Computed values

## Sn3Si (space group P3m1), -2% isotropic strain within the (0001) plane
SCAN results
remark: doubtful: the cell isn't fully relaxed
atomic volume: 30.1 Å3/atom

## Ga (space group Im-3m)
PBE+D3 results
atomic volume: 18.8 Å3/atom
experiment: Ga (Cmcm): volume = 18.68 Å³/atom (257 K, diffraction)

## In5P3As2 (space group I-4m2)
GFN1-xTB (tight binding) results
atomic volume: 27.1 Å3/atom

## Ni3CoGe2Si2 (space group Pm), +1.2% isotropic strain within the (001) plane
SevenNet-0 (machine-learned potential) results
atomic volume: 12.8 Å3/atom

## Al2PSb (space group R3m)
PBEsol results
atomic volume: 24.5 Å3/atom

## Ir2CoSi6 (space group I4/mmm)
PET-OMat-S (machine-learned potential) results
atomic volume: 14.7 Å3/atom

## TiSi3O8 (space group P3)
SevenNet-0+D3(BJ) (machine-learned potential) results
atomic volume: 17.4 Å3/atom

## spinel CdCr2S4 (space group Fd-3m), no spin
r2SCAN results
atomic volume: 18.1 Å3/atom
experiment: CdCr2S4 (Fd-3m): volume = 19.05 Å³/atom (diffraction)